Q: What does PBEsol+SOC give for Nb3Co2Al3 in P-62m?
A: The net magnetization is 0.2 μB per atom.

Q: What does PET-MAD-S 1.6+D3(BJ) (machine-learned potential) give for InGa2Al3Sb6 in R3?
A: The atomic volume is 30 Å³/atom.

Task: estimate the PBEsol result for In3CuO in P4/mbm.
Answer: formation energy -0.1 eV per atom

Task: estimate the r²SCAN+D4 result for C6H10O3 in P32 (at 8 gigapascals).
Answer: computed minimum direct band gap 4.799 eV

Task: estimate the PET-MAD-S 1.6 (machine-learned potential) result for SrCaSb in I4/mmm.
Answer: formation energy -1.1 eV per atom

Q: What does evGW0@PBEsol give for monoclinic Ba2BiTaO6?
A: The computed band gap Eg is 3.6 eV.
In experiments on Ba2BiTaO6 (R-3), the band gap is 3.2 eV (film, 40 nm, optical absorption).

Q: What does r²SCAN+D3(BJ) give for InGaS3 in Cmc21 (uniaxially strained by +1% along [001])?
A: The length of lattice vector a is 3.754 angstrom, the lattice constant b is 19.16 angstrom, the c is 6.215 angstrom, the density ρ is 4.171 g/cm³, the mean nearest-neighbor separation is 2.331 angstrom and the distance from indium to the closest atom in its first coordination shell is 2.546 angstrom.
Measurements on InGaS3 (Cmc21) find a = 3.811, b = 19.06, c = 6.194 Å (on the paper's own axes).

Task: estimate the HSE06 result for Ag2InGaSe4 in I-4.
Answer: computed band gap Eg 2.2 eV
In the lab, AgGa0.5In0.5Se2 (alloy, I-42d) shows a band gap of 1.4 eV (optical transmission edge).